NaLi2YP2 (space group P-3m1, #164) was studied in r2SCANh, where its calculated lowest direct band-gap energy E_dir equals 2.214 eV.

Within GW (G₀W₀@PBEsol), Rh4P4Se3S (space group R3) is found to have a calculated lowest direct band-gap energy E_dir of 2.119 eV.

C12H12As2S2 (space group P-1, #2) (at 3 GPa) was studied in HSE12s, where its calculated lowest direct band-gap energy E_dir equals 2.328 eV and its hole conductivity effective mass (directional harmonic mean) equals 0.966 m_0.

Within HSE, K2NiH4 (space group I4/mmm) (+1.5% shear strain between [001] and [100]) is found to have a calculated lowest direct band-gap energy E_dir of 3.149 eV, an energy relative to the unstrained structure of 0.099 meV atom⁻¹ and a τ_shear of 0.110 GPa.

In the lab, unstrained KTaO3 (Pm-3m) shows a smallest direct gap of 4.15 eV (295 K, spectroscopic ellipsometry). cubic KTaO3 (+2% (110) biaxial strain, out-of-plane dimension fixed) was studied in LMBJ, where its calculated lowest direct band-gap energy E_dir equals 4.219 eV.

Within HSE, Ga3AlBN5 (space group R3m, #160) is found to have a calculated lowest direct band-gap energy E_dir of 3.787 eV and a hole conductivity effective mass (directional harmonic mean) of 0.577 m_0.

ScInAl2N4 (space group P3m1, #156) (uniaxial strain ∥ [0001]: -1%) was studied in GW (G₀W₀@PBEsol), where its calculated lowest direct band-gap energy E_dir equals 2.866 eV.

Within HSE, Ca2ScBiO6 (space group Fm-3m, #225) is found to have a calculated lowest direct band-gap energy E_dir of 4.179 eV.

CaMgPb2P4 (space group I-4) was studied in HSE, where its calculated lowest direct band-gap energy E_dir equals 1.161 eV and its hole conductivity effective mass (directional harmonic mean) equals 0.338 m_0.

Within r²SCAN, Ga4Se3S (space group P63mc) (-2.4% uniaxial strain along [1-100]) is found to have a calculated lowest direct band-gap energy E_dir of 1.771 eV.

Experimentally, unstrained Ag2GeS3 (Cmc21) has a smallest direct gap of 2.13 eV (powder, UV-vis diffuse reflectance). Ag2GeS3 (space group Cmc2_1, #36) (biaxially strained by +0.8% in the (100) plane) was studied in evGW0@r2SCAN, where its calculated lowest direct band-gap energy E_dir equals 1.906 eV.

Within mTASK, AuInGeSe2S2 (space group C2) (+0.8% uniaxial strain along [100]) is found to have a calculated lowest direct band-gap energy E_dir of 1.877 eV.

Within WC, Ag2HgGeS2Te2 (space group Aem2, #39) (remark: doubtful: the gap is so narrow that the bands may be crossed or inverted) is found to have a calculated lowest direct band-gap energy E_dir of 0.150 eV.

Experiment gives Ga2S3 (Cc) a band gap of 3.4 eV. Ga2S3 (space group Cm, #8) was studied in HSE, where its calculated lowest direct band-gap energy E_dir equals 2.631 eV.

Within GGA-PBEsol, AuAs3O8 (space group C2/m, #12) is found to have a calculated lowest direct band-gap energy E_dir of 0.676 eV.

Within HSE, HgZn6S7 (space group R3m) is found to have a calculated lowest direct band-gap energy E_dir of 2.030 eV.